Calculated properties

Formula & Space group & Case & lab value & Functional & Remark & Result \\
\hline
Ba$_2$Mg$_4$AgAuSi$_2$ & Amm2 & - & - & r2SCAN+rVV10 & - & density of states within about 0.4 eV of the Fermi level 0.407 states/eV per atom \\
InAuAs$_2$ & C2/m & neutral In-on-As antisite, 36-site supercell, all Δμ = 0 relative to the elemental phases & - & PBEsol & - & formation energy 0.5 eV \\
Ti$_9$ZnIn$_2$ & P4/mmm & neutral In vacancy defect, 24 atoms per supercell & - & HSE06 & - & density of states within about 0.4 eV of the Fermi level 0.911 states/eV per atom \\
PtPd$_4$Cu$_4$(100) slab & I4/mmm & film thickness 8.0 Å & - & HSE06 & - & calculated band gap 0.0 eV \\
Co2B & I4/mmm & - & Co2B (tetragonal CuAl2-type, I4/mcm): ordered moment 0.8 μB (for Co) & optB88-vdW & - & density of states within about 0.4 eV of the Fermi level 1.244 states/eV per atom; spin polarisation near the Fermi level -35.72 %; largest spin moment on one atom 0.614 μB \\
BaAgSbSe3 & P21/m & (010) surface, 4.2 Å film & - & PBEsol & - & surface energy 0.4 J/m² \\
V3Cu & Cmmm & - & - & PBEsol & without LO-TO splitting & highest zone-center phonon 284 cm⁻¹ \\
In5AsSb4 & Cm & - & - & MACE-MPA-0+D3(BJ) (machine-learned potential) & - & elastic Debye temperature 180.9 K \\